- Cs2HgGeS4 in #5, keeping the Cs2HgSnS4 lattice: HSE06 hybrid DFT computed smallest direct gap 2.942 eV
- zinc-blende BN, uniaxial strain ε = -1% along [001]: ωB97X computed smallest direct gap 15.76 eV; vs measured: BN (hexagonal (h-BN), P63/mmc): smallest direct gap 6.4 eV (film, 300 K, photocurrent spectroscopy)
- Li2SiN2 in I4/mmm: AM05 computed smallest direct gap 1.738 eV
- Cs2RbMg3H9 in R-3m, -3% uniaxial strain along [11-20]: r2SCAN+SOC computed smallest direct gap 4.047 eV
- HfS3 in #11, under +3.6% shear between [100] and [010]: TASK computed smallest direct gap 1.817 eV; vs measured: HfS3 (monoclinic ZrSe3-type, P21/m): smallest direct gap 2.3 eV (nanostructure, UV-vis-NIR absorption)
- MgPbF6 in #148: r2SCAN meta-GGA computed smallest direct gap 2.837 eV
- Ba2Ca2As2O in #139: LAK computed smallest direct gap 0.970 eV
- SnSi7 in #8: GW (G0W0@HSE06) computed smallest direct gap 1.191 eV
- MgCN2 in #166, (11-20)-plane biaxial strain: +1%, cell clamped out of plane: HSE06 hybrid DFT computed smallest direct gap 5.871 eV, energy relative to the unstrained cell 2.017 meV/atom, mean in-plane stress, positive in tension 3.190 GPa
- CdAt3 in #5: PBEsol+SOC computed smallest direct gap 0.749 eV
- CdHgZn2S4 in #8, uniaxial [010] strain of +1.5%, laterally clamped: sX-LDA computed smallest direct gap 1.719 eV
- L21 TiFe2Si: SCAN computed smallest direct gap 0.969 eV; vs measured: TiFe2Si (full Heusler L2_1, Fm-3m): band gap 0.4 eV (film, 300 K, optical absorption)